DFT results

With r2SCAN, we obtain for scheelite-type PbWO4 in I41/a a V/N of 15.1 Å3/atom. When PbWO4 (I41/a) is measured, the volume is 14.91 Å³/atom (diffraction).